According to r2SCAN+rVV10, TaS4 (C2/c) has an elastic tensor component C44 of 9.3 GPa, an elastic tensor component C55 of 30.1 GPa, an elastic tensor component C66 of 8.0 GPa, an elastic tensor component C15 of 43.6 GPa, an elastic tensor component C25 of -0.3 GPa and an elastic tensor component C35 of 11.8 GPa.
According to DFT-r2SCAN, triclinic Sn2B2O5 (No. 1) has an elastic tensor component C44 of 49.5 GPa, an elastic tensor component C55 of 42.4 GPa, an elastic tensor component C66 of 21.1 GPa, an elastic tensor component C14 of -0.1 GPa, an elastic tensor component C15 of 0.0 GPa and an elastic tensor component C16 of -4.4 GPa.
At the r2SCAN+rVV10 level, triclinic Rb2(C6HO4Cl2)2(C6H2O4Cl2)·6H2O (No. 2) shows an elastic tensor component C45 of 1.6 GPa, an elastic tensor component C46 of 1.3 GPa and an elastic tensor component C56 of 0.2 GPa.
At the r2SCAN+U level, orthorhombic CoLiK2F6 (No. 71) shows an elastic tensor component C11 of 102 GPa, an elastic tensor component C12 of 21.9 GPa, an elastic tensor component C13 of 41.1 GPa, an elastic tensor component C22 of 101 GPa, an elastic tensor component C23 of 43.2 GPa and an elastic tensor component C33 of 85.5 GPa.
According to r2SCAN+rVV10, monoclinic Bi4RuBr2 (No. 12) has an elastic tensor component C11 of 41.8 GPa, an elastic tensor component C12 of 5.8 GPa, an elastic tensor component C13 of -3.3 GPa, an elastic tensor component C22 of 77.8 GPa, an elastic tensor component C23 of 5.0 GPa and an elastic tensor component C33 of 50.0 GPa.
At the DFT-r2SCAN level, monoclinic tristrontium uranate (No. 14) shows an elastic tensor component C44 of 49.6 GPa, an elastic tensor component C55 of 43.3 GPa, an elastic tensor component C66 of 42.4 GPa, an elastic tensor component C15 of -2.3 GPa, an elastic tensor component C25 of -11.3 GPa and an elastic tensor component C35 of 14.2 GPa.
At the DFT-r2SCAN level, monoclinic Sr5Si2N6 (No. 15) shows an elastic tensor component C44 of 48.7 GPa, an elastic tensor component C55 of 51.8 GPa, an elastic tensor component C66 of 41.5 GPa, an elastic tensor component C15 of -0.6 GPa, an elastic tensor component C25 of -4.1 GPa and an elastic tensor component C35 of -19.8 GPa.
At the r2SCAN+rVV10 level, hexagonal Ag2Ba2SbAs (No. 187) shows an elastic tensor component C11 of 110 GPa, an elastic tensor component C12 of 37.4 GPa, an elastic tensor component C13 of 26.0 GPa, an elastic tensor component C33 of 63.1 GPa and an elastic tensor component C44 of 29.0 GPa.
At the r2SCAN+rVV10 level, Ag2HgGeSe2S2 (Fmm2) shows an elastic tensor component C44 of 10.5 GPa, an elastic tensor component C55 of 20.2 GPa and an elastic tensor component C66 of 7.8 GPa.
According to DFT-r2SCAN, tetragonal RuPrSi (No. 129) has an elastic tensor component C11 of 202 GPa, an elastic tensor component C12 of 70.7 GPa, an elastic tensor component C13 of 43.2 GPa, an elastic tensor component C33 of 78.5 GPa, an elastic tensor component C44 of 31.3 GPa and an elastic tensor component C66 of 102 GPa.
According to DFT-r2SCAN, cubic FeMnHf2 (No. 225) has an elastic tensor component C11 of 132 GPa, an elastic tensor component C12 of 73.1 GPa and an elastic tensor component C44 of 47.0 GPa.
At the DFT-r2SCAN level, monoclinic Ag3Pd4Mg2 (No. 12) shows an elastic tensor component C11 of 179 GPa, an elastic tensor component C12 of 109 GPa, an elastic tensor component C13 of 81.3 GPa, an elastic tensor component C22 of 154 GPa, an elastic tensor component C23 of 100 GPa and an elastic tensor component C33 of 178 GPa.
According to DFT-r2SCAN, orthorhombic Ti9Se2 (No. 55) has an elastic tensor component C11 of 163 GPa, an elastic tensor component C12 of 66.2 GPa, an elastic tensor component C13 of 95.7 GPa, an elastic tensor component C22 of 201 GPa, an elastic tensor component C23 of 96.8 GPa and an elastic tensor component C33 of 178 GPa.
According to DFT-r2SCAN, tetragonal Ir4TaCa2Si3 (No. 115) has an elastic tensor component C11 of 216 GPa, an elastic tensor component C12 of 151 GPa, an elastic tensor component C13 of 117 GPa, an elastic tensor component C33 of 248 GPa, an elastic tensor component C44 of 65.5 GPa and an elastic tensor component C66 of 99.3 GPa.
According to DFT-r2SCAN, BaAlF6 (R-3m) has an elastic tensor component C11 of 98.6 GPa, an elastic tensor component C12 of 55.2 GPa, an elastic tensor component C13 of 29.9 GPa, an elastic tensor component C33 of 126 GPa, an elastic tensor component C44 of 19.4 GPa and an elastic tensor component C14 of -4.8 GPa.
Experimentally, MgAl2O4 (Fd-3m) has a C11 of 282.1 GPa (spinel, single crystal, 298 K, natural crystal, adiabatic, cation-disordered by quenching from about 1060 K, rectangular parallelepiped resonance), a C12 of 154 GPa (spinel, 298 K) and a C44 of 155 GPa (single crystal, 295 K, Brillouin scattering). At the DFT-r2SCAN level, magnesium aluminate spinel (No. 227) shows an elastic tensor component C11 of 283 GPa, an elastic tensor component C12 of 159 GPa and an elastic tensor component C44 of 154 GPa.